First-principles data

1. ordered Sn0.5Ge0.5 (space group C2/m), +3% biaxial strain parallel to (010): GGA-PBE (remark: doubtful) avg. Fermi velocity v_F 8.977 10⁵ m/s
2. magnesium plumbide (Mg2Pb) (space group Fm-3m), ε_[110] = +2%, uniaxial: GGA-PBE min. optical phonon freq. at Γ (imag. as negative) 156.2 cm-1
3. magnesium scandium selenide (MgSc2Se4), freestanding sheet: GGA-PBE VBM depth below vacuum 5.67 eV
4. B1 lutetium monosulfide: GGA-PBE DOS within ~0.2 eV of E_F 0.432 states/eV per atom, avg. Fermi velocity v_F 9.044 10⁵ m/s, direction-averaged Drude plasma frequency 7.106 eV, ⟨ρλ⟩ (orientational average) 9.587 10⁻¹⁶ Ω m²
5. ordered WS0.5Se1.5 (space group P3m1), +1.5% (0001) biaxial strain, out-of-plane dimension fixed: PET-MAD-S 1.6+D3(BJ) (machine-learned potential) strain-induced change in total energy 7.098 meV atom⁻¹, average in-plane stress (tensile positive) 3.667 GPa
6. ordered MnS0.5Te0.5 (space group P-6m2), under +1.2% shear between [11-20] and [0001]: GGA-PBE average nearest-neighbor distance 2.623 Å, shortest Te–X distance (X in the first shell) 2.818 Å, maximum first-shell bond length around tellurium 2.824 Å
7. PtPdNi2 (space group Cm), FM: LDA DOS within ~0.2 eV of E_F 1.637 states/eV per atom, avg. Fermi velocity v_F 2.273 10⁵ m/s, spin polarisation near the Fermi level -56.22 %, largest local magnetic moment (spin contribution) 0.752 Bohr magnetons
8. W3GeSi5 (space group Cm): GGA-PBEsol shortest Ge–X distance (X in the first shell) 2.628 Å, maximum first-shell bond length around germanium 2.659 Å
9. HfWN (space group Cm), with the lattice vectors of TiWN: rev-vdW-DF2 DOS within ~0.2 eV of E_F 0.277 states/eV per atom
10. rocksalt gallium(III) arsenide (space group Fm-3m): PET-OMAD-S (machine-learned potential) mean atomic volume 18.7 Å³ per atom [expt.: GaAs (F-43m): volume 22.59 Å³/atom (diffraction)]
11. ordered AlAs0.5Sb0.5 (space group Pmn21): r²SCAN mean atomic volume 26.0 Å³ per atom
12. Eu4Rh7As6 (space group Im-3m): PBE+U enthalpy of formation -0.73 eV per atom